Within LDA, a two-dimensional (2D) nanosheet of InYSSe2 [R3m, rhombohedral] (2-layer stack) is found to have a calculated E_g (direct) of 1.181 eV.
Within PBEsol, a neutral O interstitial (O_i) in TaBaSbO6 [P312, trigonal] (27-atom supercell) is found to have a calculated HOMO-LUMO gap of 2.838 eV.
PdFeSrGe2 [I-4m2, tetragonal] was studied in MACE-MPA-0 (machine-learned potential), where its lowest Γ-point phonon frequency excluding acoustic modes (imaginary reported as negative) equals 86.63 cm^-1.
ordered NiGe0.5Si0.5 [P21/m, monoclinic] was studied in PBE, where its lattice parameter a equals 5.296 Å, its b-axis lattice constant equals 3.398 Å, its unit-cell parameter c equals 5.769 Å, its ρ_calc equals 6.976 g/cm^3, its ⟨d_NN⟩ equals 2.318 Å and its interaxial angle β in the conventional cell equals 90.08 degrees.
Within PBE, the (0001) facet of ilmenite-type zinc metastannate [R-3, rhombohedral] (19.1 Å thick film) is found to have a ⟨d_NN⟩ of 2.027 Å, a vertical distance between the film's topmost and bottommost nuclei of 16.94 Å and a minimum distance between any two atoms of 1.911 Å.
ordered Hf0.5Zr0.5N [P-6m2, hexagonal] was studied in PET-MAD-S 1.6 (machine-learned potential), where its Hill shear modulus equals 172.8 GPa, its E_VRH equals 412.4 GPa, its elastic constant C11 equals 463.9 GPa, its elastic constant C12 equals 87.05 GPa, its elastic constant C13 equals 101.0 GPa and its elastic constant C33 equals 517.4 GPa.
Within PBE+D3(BJ), a two-dimensional (2D) nanosheet of bismuth(III) telluride (Bi2Te3) is found to have an electron affinity of 4.52 eV.
Within PBEsol, As substituting for N in Ti4BNS2 [P-3m1] (1 in 4) is found to have a lattice parameter a of 3.262 Å, a unit-cell parameter c of 11.14 Å, a mean dopant-site bond length (CN = 6) of 2.394 Å and a change in average atomic volume of 4.623 %.
Within PBEsol, Nb substituting for Sn in SnSiO4 [P-421m] (1 in 4) is found to have a lattice parameter a of 4.457 Å, a unit-cell parameter c of 5.959 Å, a mean dopant-site bond length (CN = 6) of 2.028 Å and a change in average atomic volume of -0.417 %.
beta-cesium chromium trichloride was studied in SevenNet-l3i5 (machine-learned potential) (remark: not the ground state), where its V/N equals 30.2 A^3/atom. In experiments on CsCrCl3 (P63mc), the volume is 28.38 Å³/atom (diffraction).
thortveitite-type magnesium pyroarsenate was studied in MACE-MPA-0 (machine-learned potential), where its V/N equals 12.4 A^3/atom. Experimentally, it has a volume of 11.77 Å³/atom (diffraction).
Neutral Mg on the La site (Mg_La) (18-fold site) in La2Mg17 [P63/mmc, hexagonal] (38-atom supercell) was studied in PBE, where its mean outward NN displacement Δr around the defect equals 0.012 Å and its maximum host-atom displacement Δr_max equals 0.167 Å.
ZrHfSrBaO6 [P4/nmm, tetragonal] was studied in PBE (remark: doubtful: it includes the strain energy of another functional's geometry), where its alloy formation enthalpy from the P4/mmm parent compounds BaSrHf2O6 and BaSrZr2O6 equals -0.291 meV atom⁻¹.
Sn2SeS3 [P-3m1] was studied in LDA, where its m_e* equals 0.38 mₑ.
Within r2SCAN, neutral Al on the Rh site (Al_Rh) in Al2CoRh [P4/mmm, tetragonal] (32-atom supercell) is found to have a density of states within about 0.4 eV of the Fermi energy of 0.285 states/eV per atom, a spin polarization near the Fermi level of 32.06 %, a total spin moment per cell of 4.569 Bohr magnetons and a largest local spin magnetic moment μ_spin of 0.795 Bohr magnetons.
The (11-20) surface of LaAgO2 [R-3m] (7.6 Å film) was studied in PBE+D3, where its electron affinity equals 1.68 eV.
Within Stillinger-Weber (force field), the (11-20) facet of ordered ZnS0.6Se0.4 [R3m, rhombohedral] (7.7 Å thick film) is found to have a surface energy σ of 1.07 J m-2.
Within r2SCAN, Sn3TiS4Te3Se [Cm, monoclinic] (remark: doubtful: it includes the strain energy of another functional's geometry) is found to have an alloy formation enthalpy from the R3m parent compounds TiSn3S4Te4 and TiSn3S4Se4 of -7.046 meV atom⁻¹.
Within PET-OMAD-S (machine-learned potential), the (0001) facet of Mo3KS3 [P63/m, hexagonal] (6.6 Å thick film) is found to have a surface energy σ of 1.01 J m-2.
The (001) facet of pyrite-type platinum diantimonide (13.1 Å thick film) was studied in r2SCAN, where its E_vac − E_VBM equals 4.80 eV.
A two-dimensional (2D) nanosheet of CdI2-type hafnium disulphide (3-layer stack) was studied in vdW-DF2, where its electron affinity equals 5.39 eV.
FeNiSi2 [P21] was studied in PET-OMat-S (machine-learned potential) (remark: without LO-TO splitting), where its top zone-centre optical mode equals 446 cm^-1.
Within HSE06, the (100) facet of AlInO3 [C2/m, monoclinic] (12.8 Å thick film) is found to have an electron affinity of 3.81 eV.
Within r2SCAN+D3(BJ), ordered W0.75Mo0.25Te2 [Pmm2, orthorhombic] is found to have a calculated widest band gap in the vicinity of the Fermi level of 0.936 eV and a calculated HOMO-LUMO gap of 0.936 eV.
The (100) facet of TiGeSi [Fdd2, orthorhombic] (6.1 Å thick film) was studied in PBEsol, where its work function equals 4.07 eV.
A neutral P interstitial in Hf2Ti2P3 [R3] (28-atom cell, from the pure elements) was studied in PBE, where its formation energy E_f equals 2.90 eV.
Within PET-OMat-S (machine-learned potential), CoRuTaTi [P4mm, tetragonal] is found to have a K_0 of 201 GPa.
Within PBE, the (100) facet of MoWVSi6 [Fmm2, orthorhombic] (9.1 Å thick film) is found to have a work function of 4.20 eV.
Within PBE, the (10-11) facet of Cr7W6 [R-3m, rhombohedral] (12.4 Å thick film) (remark: doubtful) is found to have a density of states within about 0.2 eV of the Fermi energy of 1.066 states/eV per atom.
Within PBEsol, the (010) facet of ordered Ge0.5Si0.5O2 [Cmmm, orthorhombic] (9.2 Å thick film) is found to have an electron affinity of 5.53 eV.
Within LDA, a neutral Nb-on-Ta antisite (3-fold site) in Ta2NbN3 [P-6] (36-atom cell) is found to have a density of states within about 0.4 eV of the Fermi energy of 0.127 states/eV per atom.
Within RPBE, TaMo2 [Fmmm] is found to have a density of states within about 0.2 eV of the Fermi energy of 0.505 states/eV per atom and a mean Fermi velocity ⟨v_F⟩ of 7.849 10⁵ m/s.